Within PBE, rhombohedral GaScN<sub>2</sub> [R-3m] (under uniaxial strain of -1.5% in the [0001] direction) is found to have a volume per atom of 10.5 Å^3/atom.
Within PBEsol, orthorhombic WMgO<sub>4</sub> [Cmcm] is found to have a K<sub>0</sub> of 62 GPa. Measurements on WMgO4 (wolframite, P2/c) find a bulk modulus of 160 GPa (powder, high-pressure x-ray diffraction).
monoclinic ZnMnMgN<sub>3</sub> [Cc] (+2.4% equibiaxial strain in (100)) was studied in PET-OMat-S (machine-learned potential), where its volume per atom equals 12.1 Å^3/atom.
Within PBEsol, tetragonal AgGdSSe [I4<sub>1</sub>md] is found to have a magnetic moment of 1.75 μB/atom.
Within MACE-MPA-0 (machine-learned potential), orthorhombic SnO [Cmc2<sub>1</sub>] (remark: doubtful: it includes the strain energy of another functional's geometry) is found to have a formation energy of -1.28 eV per atom. Measurements on SnO (P4/nmm) find a formation enthalpy of -67.7 kcal/mol (291 K).
monoclinic Al<sub>2</sub>GaInN<sub>4</sub> [Cm] (under uniaxial strain of -2.4% in the [010] direction) was studied in SCAN, where its calculated E<sub>g</sub>^dir equals 2.181 eV.
rhombohedral Hg<sub>2</sub>Ti<sub>3</sub>Zr<sub>3</sub> [R32] was studied in rSCAN, where its D(E) averaged from about 0.2 eV below to about 0.2 eV above E<sub>F</sub> equals 0.676 states/eV per atom.
TaNbAsP [Imm2] (-3.6% biaxial strain in the (010) plane, other dimensions held) was studied in PBEsol, where its D(E) averaged from about 0.2 eV below to about 0.2 eV above E<sub>F</sub> equals 0.138 states/eV per atom, its energy relative to the unstrained structure equals 62.15 meV per atom and its average in-plane stress (tensile positive) equals -18.15 GPa.